DFT results

Compound, Symmetry, System, experiment, Method, Result
Bi3Fe2CoO9 (bismuth iron cobalt oxide), "C2/m, #12", -, -, DFT-r2SCAN, largest spin moment on one atom 3.980 μB
MnGeS2, C2/m, -1% biaxial strain in the (001) plane, -, DFT-HSE06, largest spin moment on one atom 4.447 μB
CdCl2-type nickel chloride, -, "-4.5% (0001) biaxial strain, out-of-plane dimension fixed", "unstrained NiCl2 (CdCl2 type, R-3m): ordered moment 2.11 μB (for Ni)", LDA+U, largest spin moment on one atom 1.651 μB
chromium(II) oxide (CrO), "P42/mmc, #131", "+1.6% (001) biaxial strain, out-of-plane dimension fixed", -, DFT-r2SCAN, "largest spin moment on one atom 3.427 μB; energy relative to the unstrained cell 4.694 meV/atom; mean in-plane stress, positive in tension 4.305 GPa"
La2MnFeO6 (lanthanum manganese iron oxide), "Fm-3m, #225", -, -, DFT-PBEsol, largest spin moment on one atom 3.398 μB
EuAu3AlGe6 (europium gold aluminum germanide), "R-3c, #167", -, -, PBE+U, largest spin moment on one atom 6.730 μB
CdMnSe2, Cm, +2.25% uniaxial strain along [001], -, DFT-PBEsol, "largest spin moment on one atom 4.146 μB; energy relative to the unstrained cell 1.645 meV/atom; uniaxial stress, positive in tension 0.944 GPa"
BeTaMoNi3, P-3m1, -, -, DFT-PBE, largest spin moment on one atom 0.000 μB
HgFeF5 (mercury iron fluoride), "C2/c, #15", -, -, PBE+U, largest spin moment on one atom 4.410 μB
CaCrSiO5, "C2/c, #15", -, -, PBE+U, largest spin moment on one atom 2.200 μB
BaSrV2O6 (barium strontium vanadium oxide), "P-6m2, #187", in the ferromagnetic phase, -, DFT-PBEsol, largest spin moment on one atom 0.220 μB
Na2Mn3BiO8, R-3m, -, -, DFT-r2SCAN, largest spin moment on one atom 3.790 μB
nickel gallium sulfide (NiGa2S4), "C2/m, #12", -, -, TPSS, largest spin moment on one atom 1.225 μB
Li2Cr3TeO8, "R-3m, #166", +0.75% (10-10) biaxial strain, -, DFT-PBEsol, "largest spin moment on one atom 2.672 μB; energy relative to the unstrained cell 0.798 meV/atom; mean in-plane stress, positive in tension 1.867 GPa"
WMo2ReS8 (tungsten molybdenum rhenium sulfide), "P3m1, #156", +2% (0001) biaxial strain, -, optB88-vdW, largest spin moment on one atom 0.408 μB
MgP2Mo2O10, "P1, #1", -, -, DFT-r2SCAN, largest spin moment on one atom 1.826 μB
Y2MnFeO6 (yttrium manganese iron oxide), "P21/c, #14", -, -, DFT-r2SCAN, largest spin moment on one atom 4.030 μB
Cs2MnTe2 (cesium manganese telluride), "Ibam, #72", "uniaxial [010] strain of -4.5%, laterally clamped", -, DFT-PBEsol, "largest spin moment on one atom 4.060 μB; energy relative to the unstrained cell 10.37 meV/atom; uniaxial stress, positive in tension -1.744 GPa"
ferric arsenate (FeAsO4), "Cmcm, #63", -, "FeAsO4 (P21/c): ordered moment 4.01 μB (for Fe, 4.2 K, time-of-flight neutron powder diffraction)", DFT-r2SCAN, largest spin moment on one atom 4.157 μB
BaCrAlO4 (barium chromium aluminum oxide), "C2, #5", -, -, DFT-r2SCAN, largest spin moment on one atom 2.850 μB
CoCrO3 (cobalt chromium oxide), "R3c, #161", -, -, PBE+U, largest spin moment on one atom 2.940 μB
Gd2InSbO7, "Imma, #74", -, -, PBE+U, largest spin moment on one atom 6.840 μB
MnSbS3, "R-3, #148", -2.4% (0001) biaxial strain, -, r2SCAN+rVV10, largest spin moment on one atom 2.902 μB
Ba4Ti2MnO10 (barium titanium manganese oxide), "I4/mmm, #139", -, -, DFT-r2SCAN, largest spin moment on one atom 2.940 μB